First-principles data

SiGe5 (I-4m2), at 1.5 GPa
functional: GFN1-xTB (tight binding)
remark: without LO-TO splitting
highest-frequency Γ mode without LO–TO splitting: 328 1/cm

rocksalt scandium phosphide
functional: DFT-PBE
remark: without LO-TO splitting
highest-frequency Γ mode without LO–TO splitting: 302 1/cm

CaPb2TeO6 (Fm-3m)
functional: DFT-PBE
remark: without LO-TO splitting
highest-frequency Γ mode without LO–TO splitting: 749 1/cm

t-zirconium dioxide
functional: rigid-ion Morse (force field)
remark: doubtful: the result may have an error that comes from the set-up or the analysis; without LO-TO splitting
highest-frequency Γ mode without LO–TO splitting: 914 1/cm
measured: highest zone-centre phonon = 648 cm⁻¹ (tetragonal, powder, Raman spectroscopy)

ordered InSe0.5S0.5, two-dimensional crystal
functional: DFT-PBEsol
remark: without LO-TO splitting
highest-frequency Γ mode without LO–TO splitting: 276 1/cm

Ge5SiN8 (I-4), +6.75% shear strain between [100] and [001]
functional: DFT (r2SCAN)
remark: without LO-TO splitting
highest-frequency Γ mode without LO–TO splitting: 907 1/cm

YTaO4 (Pbcn)
functional: MACE-MPA-0 (machine-learned potential)
remark: without LO-TO splitting
highest-frequency Γ mode without LO–TO splitting: 813 1/cm
measured: YTaO4 (C2/c): highest zone-centre phonon = 825 cm⁻¹ (powder, Raman at room temperature)

α-NaOH (Cmcm)
functional: DFT-PBE
remark: without LO-TO splitting
highest-frequency Γ mode without LO–TO splitting: 3716 1/cm

In2Ga3As5 (C2)
functional: DFT-PBE
remark: without LO-TO splitting
highest-frequency Γ mode without LO–TO splitting: 241 1/cm
measured: In0.4Ga0.6As (alloy, F-43m): highest zone-centre phonon = 260 cm⁻¹ (far-infrared reflectivity)

KInSn (F-43m)
functional: DFT-PBEsol
remark: without LO-TO splitting
highest-frequency Γ mode without LO–TO splitting: 166 1/cm

tetragonal BTO, at 8 GPa
functional: DFT-PBE
remark: without LO-TO splitting
highest-frequency Γ mode without LO–TO splitting: 513 1/cm
measured: BaTiO3 (P4mm) at ambient pressure: highest zone-centre phonon = 515 cm⁻¹ (single crystal, Raman)

titanium monosilicide (Cmmm), ε_biax = +3% in the (001) plane
functional: DFT-PBE
remark: without LO-TO splitting
highest-frequency Γ mode without LO–TO splitting: 344 1/cm